GeSe2 (I-42d) / PET-OMat-S (machine-learned potential) / G_Hill 10.20 GPa / VRH Young's modulus 24.61 GPa / C11 27.42 GPa / C12 -1.34 GPa / C13 14.41 GPa / C33 25.85 GPa; vs measured: GeSe2 (amorphous): shear modulus = 11 GPa, Young's modulus = 27.5 GPa
LiInTe2 (R3m) / PET-OMat-S+D3(BJ) (machine-learned potential) / G_Hill 9.47 GPa / VRH Young's modulus 25.27 GPa / C11 45.23 GPa / C12 24.99 GPa / C13 14.25 GPa / C33 36.36 GPa
ordered Hg0.5Zn0.5S0.5Se0.5 (Pmm2) / GGA-PBEsol / G_Hill 21.15 GPa / VRH Young's modulus 57.06 GPa / isotropic Poisson ratio (VRH) 0.349 / v_L (polycrystal) 3.712 km s⁻¹ / isotropic aggregate V_S 1.789 km s⁻¹ / θ_D from elastic constants 208.5 K
Zn2HgSeTe2 (I-4m2), on the lattice of Cd2HgSeTe2 / PBEsol+D3 / G_Hill 16.68 GPa / VRH Young's modulus 41.29 GPa / C11 51.70 GPa / C12 9.86 GPa / C13 18.66 GPa / C33 38.78 GPa
ordered Ba0.5Sr0.5Hf0.5Ti0.5O3 (P4/nmm) / SevenNet-l3i5 (machine-learned potential) / G_Hill 99.07 GPa / VRH Young's modulus 246.9 GPa / highest phonon frequency at q = 0 for the cell used in the calculation 851.0 cm^-1 / E − E(F-43m ordering) 6.799 meV per atom
ordered HgS0.5Se0.5 (P-4m2) / GGA-PBEsol (remark: doubtful) / G_Hill 13.19 GPa / VRH Young's modulus 36.65 GPa / C11 79.72 GPa / C12 36.21 GPa / C13 50.47 GPa / C33 65.00 GPa
rock salt GeS / PW91 / G_Hill 48.43 GPa / VRH Young's modulus 116.4 GPa / C11 171.1 GPa / C12 12.01 GPa / C44 34.35 GPa / isotropic Poisson ratio (VRH) 0.202
ThHg2 (P63/mmc) / MACE-MPA-0 (machine-learned potential) (remark: doubtful: it relaxed to a cell whose proportions differ from the given one's by over 8%) / G_Hill 30.56 GPa / VRH Young's modulus 80.83 GPa / C11 141.3 GPa / C12 69.83 GPa / C13 61.08 GPa / C33 72.03 GPa
NaTl-type LiAl / PET-MAD-S 1.6 (machine-learned potential) / G_Hill 38.13 GPa / VRH Young's modulus 89.58 GPa / C11 72.61 GPa / C12 32.55 GPa / C44 58.57 GPa / isotropic Poisson ratio (VRH) 0.175
ordered Sn0.25Si0.75 (P-4m2), on the lattice of GeSi3 / PET-MAD-S 1.6 (machine-learned potential) / G_Hill 39.02 GPa / VRH Young's modulus 105.8 GPa / C11 183.3 GPa / C12 81.00 GPa / C13 103.6 GPa / C33 157.0 GPa
Ruddlesden-Popper Sr2SnO4 (I4/mmm), at 4 GPa / PET-OMat-S (machine-learned potential) / G_Hill 68.68 GPa / VRH Young's modulus 175.1 GPa / C11 236.5 GPa / C12 52.78 GPa / C13 84.99 GPa / C33 252.0 GPa
Pt4NiAl3 (P3m1) / MACE-MPA-0 (machine-learned potential) / G_Hill 52.89 GPa / VRH Young's modulus 144.0 GPa / C11 213.0 GPa / C12 136.2 GPa / C13 139.4 GPa / C33 336.5 GPa
Sr2ZrHfO6 (P4mm) / MACE-MPA-0 (machine-learned potential) / G_Hill 61.05 GPa / VRH Young's modulus 160.2 GPa / total energy with respect to the Amm2 structure -0.19 meV per atom
TiRuIrAl (P4mm) / GGA-PBEsol (remark: doubtful) / G_Hill 126.0 GPa / VRH Young's modulus 321.5 GPa / C11 390.8 GPa / C12 167.8 GPa / C13 150.1 GPa / C33 438.7 GPa
ordered TlGaSe0.5Te1.5 (Cmcm) / PET-OMAD-S (machine-learned potential) / G_Hill 15.28 GPa / VRH Young's modulus 38.46 GPa / highest phonon frequency at q = 0 for the cell used in the calculation 233.8 cm^-1 / E − E(Fmm2 ordering) -1.243 meV per atom / isotropic Poisson ratio (VRH) 0.259 / v_L (polycrystal) 2.527 km s⁻¹
phenacite-type Ge3N4 / SevenNet-l3i5 (machine-learned potential) / G_Hill 72.77 GPa / VRH Young's modulus 190.5 GPa / C11 262.4 GPa / C12 136.5 GPa / C13 85.36 GPa / C33 359.3 GPa; vs measured: Ge3N4 (Fd-3m): shear modulus = 188 GPa (laser ultrasonics)
Mg2ZrSnS6 (R3) / PET-OMat-S (machine-learned potential) / G_Hill 25.89 GPa / VRH Young's modulus 68.86 GPa / C11 108.9 GPa / C12 58.64 GPa / C13 44.02 GPa / C33 98.92 GPa
InGa2Sb3 (P3m1) / PET-OMAD-S (machine-learned potential) / G_Hill 22.90 GPa / VRH Young's modulus 58.66 GPa / C11 79.60 GPa / C12 28.66 GPa / C13 24.15 GPa / C33 88.41 GPa
half-Heusler YPdBi / GGA-PBEsol / G_Hill 41.75 GPa / VRH Young's modulus 108.1 GPa / C11 141.6 GPa / C12 61.27 GPa / C44 42.83 GPa / isotropic Poisson ratio (VRH) 0.295
GaP (P63mc), on the lattice of InP / GFN1-xTB (tight binding) / G_Hill 28.48 GPa / VRH Young's modulus 64.51 GPa / C11 71.16 GPa / C12 11.92 GPa / C13 7.15 GPa / C33 68.95 GPa; vs measured: unstrained GaP (F-43m): Young's modulus = 140 GPa; unstrained GaP (zincblende, F-43m): shear modulus = 58 GPa (isotropic polycrystal average)
Ta2NbMoC4 (C2/m) / MACE-MPA-0 (machine-learned potential) / G_Hill 187.1 GPa / VRH Young's modulus 477.4 GPa / isotropic Poisson ratio (VRH) 0.276 / v_L (polycrystal) 7.360 km s⁻¹ / isotropic aggregate V_S 4.096 km s⁻¹ / θ_D from elastic constants 608.0 K
CdMnTi2O6 (R3) / MACE-MPA-0 (machine-learned potential) / G_Hill 56.19 GPa / VRH Young's modulus 151.3 GPa / C11 283.6 GPa / C12 145.0 GPa / C13 103.2 GPa / C33 230.4 GPa
Mg2Zn2TeSe3 (Fmm2) / PET-OMat-S (machine-learned potential) / G_Hill 19.79 GPa / VRH Young's modulus 51.98 GPa / isotropic Poisson ratio (VRH) 0.313 / v_L (polycrystal) 4.160 km s⁻¹ / isotropic aggregate V_S 2.170 km s⁻¹ / θ_D from elastic constants 241.4 K
Bi3AsSeTe5 (Cm) / PET-OMAD-S (machine-learned potential) / G_Hill 19.85 GPa / VRH Young's modulus 50.48 GPa / isotropic Poisson ratio (VRH) 0.271 / v_L (polycrystal) 2.879 km s⁻¹ / isotropic aggregate V_S 1.613 km s⁻¹ / θ_D from elastic constants 170.4 K